Computed values

| Formula | Symmetry | Case | Functional | Remark | Result | expt. |
|---|---|---|---|---|---|---|
| cobalt monosilicide | Pnma, #62 | -0.5% uniaxial strain along [010] | LDA | - | atomic volume 11.0 Å3/atom | - |
| AlSiP | P3m1 | - | HSE06 | - | computed minimum direct band gap 2.699 eV | - |
| Ca2CdI2Br4 | C2/m, #12 | - | LDA | - | orientationally averaged effective hole mass (harmonic average) 0.845 m₀; Voigt–Reuss–Hill shear modulus 9.21 GPa; E_Hill 23.62 GPa; max. Γ phonon freq. (computed cell) 242.3 1/cm; VRH Poisson's ratio 0.282 | - |
| In3Se2S2 | C2/m, #12 | -3% biaxial strain in the (001) plane | LDA | - | atomic volume 22.1 Å3/atom | - |
| CaN2Cl2 | C2/m, #12 | +0.8% biaxial strain in the (001) plane | r2SCAN+D3(BJ) | - | atomic volume 26.0 Å3/atom | - |
| tellurium(VI) oxide | R-3c, #167 | - | r2SCAN+D3(BJ) | - | atomic volume 11.4 Å3/atom | volume = 11.27 Å³/atom (diffraction) |
| Ca4YScS6 | C2/m | on the lattice of Ca4YScSe6 | r2SCAN | - | average DOS within approximately ±0.4 eV of the Fermi level 0.424 states/eV per atom | - |
| Au3InSnBi | R3 | - | r2SCAN | - | atomic volume 23.4 Å3/atom | - |
| Mn2PtPd | P4/mmm | - | SevenNet-0 (machine-learned potential) | not the ground state; without LO-TO splitting | top zone-centre optical mode 202 1/cm | - |
| Y4GaPS2 | P2/m, #10 | - | LDA | - | formation energy from the elements -1.76 eV atom⁻¹ | - |
| SnHg3Se2Te2 | Fmm2, #42 | - | r2SCAN | - | average DOS within approximately ±0.2 eV of the Fermi level 0.341 states/eV per atom | - |
| In2Al2NP3 | Amm2, #38 | -1.5% biaxial strain in the (001) plane | PBEsol | - | lowest optical phonon frequency at Γ (imaginary shown as negative) 44.73 1/cm | - |
| K2Li2SeTe | P4mm | - | PBEsol | - | single-crystal elastic constant C33 36.42 GPa; single-crystal elastic constant C44 12.20 GPa; VRH Poisson's ratio 0.248; speed of sound (longitudinal, polycrystalline) 3.703 km s⁻¹; polycrystalline transverse sound velocity 2.142 km s⁻¹; Debye temperature from elastic wave velocities 237.7 K | - |
| WFe5 | P-62m, #189 | on the lattice of WNi5 | HSE06 | - | average DOS within approximately ±0.2 eV of the Fermi level 0.534 states/eV per atom; spin polarization P close to the Fermi level -13.36 %; maximum site-projected spin moment 2.904 μ_B | - |
| PbAs2S4 | R-3m, #166 | - | rev-vdW-DF2 | without LO-TO splitting | top zone-centre optical mode 293 1/cm | - |
| Y2Sc2Se3S | Pm, #6 | - | SCAN | doubtful: it includes the strain energy of another functional's geometry | formation energy from the elements -1.98 eV atom⁻¹ | - |
| MnCo | Pmma, #51 | at 8 GPa | r2SCAN | - | cell parameter a 3.861 angstrom; cell length b 2.393 angstrom; c-axis lattice parameter 4.251 angstrom; mass per unit volume 9.631 g/cm³; mean NN distance 2.374 angstrom; shortest Mn–neighbor distance in the first coordination shell 2.373 angstrom | - |
| Pb6S5Te | C2/m, #12 | - | HSE06 | without LO-TO splitting | top zone-centre optical mode 214 1/cm | - |
| Y2Ru2GeSi | P4mm, #99 | at 4 GPa | r2SCAN | without LO-TO splitting | top zone-centre optical mode 358 1/cm | - |
| BaAuO4 | P-1 | - | HSE06 | - | computed electronic band gap 2.24 eV | - |
| 2H-vanadium(IV) telluride | - | on the lattice of MoTe2 | rVV10 | - | lowest optical phonon frequency at Γ (imaginary shown as negative) 18.78 1/cm | - |
| Co3Pt3Ni2 | Fmmm, #69 | - | PET-OMat-S (machine-learned potential) | - | formation energy from the elements -0.07 eV atom⁻¹ | - |
| In7P2As2Sb3 | R3m, #160 | - | PET-OMat-S (machine-learned potential) | - | atomic volume 31.6 Å3/atom | - |
| ScNbO4 | I41/amd | - | MN15-L | - | computed minimum direct band gap 4.474 eV | ScNbO4 (monoclinic wolframite-type, P2/c): band gap = 4.8 eV (powder, UV-vis diffuse reflectance) |